Computed values

With hybrid DFT (HSE06), we obtain for rhombohedral SnHgSe2 (space group R-3m, #166) a calculated band gap of 0.0 eV. Calculations on tetragonal PdSn2 (space group I4/mmm, #139) with rev-vdW-DF2 yield a calculated band gap of 0.0 eV. In the lab, PdSn2 (I41/acd) shows a band gap of 0 eV (a metal, no gap). With DFT (r2SCAN), we obtain for monoclinic ZnHgMgO3 (space group Cm, #8) (under an applied pressure of 8 GPa) a calculated band gap of 0.5 eV. Calculations on orthorhombic AlPbCuAs2 (space group Pmmm, #47) with DFT (PBE) yield a calculated band gap of 0.0 eV. With DFT (PBE), we obtain for Ag2Se (space group I4/mmm) (+0.5% biaxial strain in the (001) plane) a calculated band gap of 0.0 eV. Experiment gives unstrained Ag2Se (P212121) a band gap of 0.08 eV (293 K). With HSE06@PBE, we obtain for orthorhombic Ga3PAsSb (space group Imm2, #44) (under biaxial strain of +1% in the (001) plane, other dimensions fixed) a calculated band gap of 0.9 eV. With hybrid DFT (HSE06), we obtain for tetragonal HgMgS2 (space group P-4m2, #115) a calculated band gap of 2.2 eV. With DFT (PBE), we obtain for orthorhombic PbCsBr2I (space group Amm2, #38) (-1.5% strain applied along the [100] axis) a calculated band gap of 1.7 eV. With DFT (PBEsol), we obtain for W2MoO9 (space group Cmmm) a calculated band gap of 0.3 eV. Calculations on trigonal HfCe2O6 (space group P-3m1, #164) with DFT (PBE) yield a calculated band gap of 1.9 eV. Calculations on tetragonal TiPbO3 with GW (G0W0@PBE) yield a calculated band gap of 3.5 eV. Calculations on cubic perovskite GeTiO3 with GW (G0W0@PBE) yield a calculated band gap of 3.1 eV. Calculations on RuNiSi2 (space group P4/mmm) (at 3 GPa) with DFT (PBE) yield a calculated band gap of 0.0 eV. With hybrid DFT (HSE06), we obtain for trigonal ZrLi2N2 (space group P-3m1, #164) a calculated band gap of 2.8 eV. Calculations on hexagonal NiCo2Ir (space group P-6m2, #187) (at the lattice parameters of FeCo2Ni) with DFT (PBE) yield a calculated band gap of 0.0 eV. Calculations on NiCdBi8 (space group C222) with revPBE yield a calculated band gap of 0.0 eV. With PW91, we obtain for rhombohedral AlGaIn2O6 (space group R3, #146) a calculated band gap of 2.2 eV. Calculations on In4Al2N3Sb3 (space group P3m1) with hybrid DFT (HSE06) yield a calculated band gap of 0.0 eV. With DFT (r2SCAN), we obtain for rorisite (CaFCl) (space group P4/nmm) a calculated band gap of 6.4 eV. With DFT (r2SCAN), we obtain for rhombohedral Ga2PN (space group R3m, #160) a calculated band gap of 0.0 eV. With hybrid DFT (HSE06), we obtain for cubic GeSnO3 (space group Pm-3m, #221) a calculated band gap of 3.0 eV. Calculations on orthorhombic MoW3N4 (space group Pmm2, #25) (under biaxial strain of +1.6% in the (100) plane, other dimensions fixed) with optB88-vdW yield a calculated band gap of 0.0 eV. With GW (G0W0@PBE), we obtain for HfSiO4 (space group F-43m) (-1.2% uniaxial strain along [111]) a calculated band gap of 7.1 eV. When unstrained HfSiO4 (amorphous) is measured, the band gap is 6.0 eV. Calculations on monoclinic Sb2Se5 (space group P2_1/c, #14) with B3LYP yield a calculated band gap of 1.6 eV.